Calculated properties

| Compound | Space group | Theory | V/N [Å³ per atom] | expt. |
|---|---|---|---|---|
| tetragonal iron titanium oxide (Fe<sub>2</sub>Ti<sub>3</sub>O<sub>8</sub>) | P4<sub>3</sub>2<sub>1</sub>2 | r²SCAN+U | 11.7 | - |
| monoclinic Mg<sub>15</sub>Sr<sub>32</sub>SiP<sub>32</sub> | Cm | LAK | 27.2 | - |
| monoclinic ordered Ba<sub>0.5</sub>Sr<sub>0.5</sub>Bi<sub>3</sub> | Cm | r²SCAN+rVV10 | 36.0 | - |
| orthorhombic IrCu<sub>2</sub>Zn intermetallic | Cmcm | r2SCAN | 12.6 | - |
| orthorhombic La<sub>7</sub>BaAs<sub>6</sub>SeS | Pmmm | r²SCAN+rVV10 | 29.6 | - |
| triclinic La<sub>3</sub>CmW<sub>6</sub>O<sub>24</sub> | P1 | r2SCAN | 15.0 | - |
| monoclinic rubidium lanthanum vanadium oxide (Rb<sub>3</sub>La<sub>2</sub>V<sub>3</sub>O<sub>12</sub>) | C2/c | r2SCAN | 16.6 | - |
| orthorhombic potassium beryllium sulfide (K<sub>2</sub>BeS<sub>2</sub>) | Ibam | r2SCAN | 23.5 | - |
| tetragonal NbRu intermetallic | P4/mmm | r2SCAN | 15.8 | volume = 15.88 Å³/atom (diffraction) |
| tetragonal ordered Hf<sub>0.5</sub>Ti<sub>0.5</sub>NbC<sub>2</sub> | I-4m2 | r2SCAN | 11.3 | - |
| rhombohedral ordered Ga<sub>0.5</sub>Al<sub>15.5</sub>Sb<sub>19</sub> | R3 | r²SCAN+rVV10 | 29.8 | - |
| Li3CuO2 | Ibam | r2SCAN | 9.1 | - |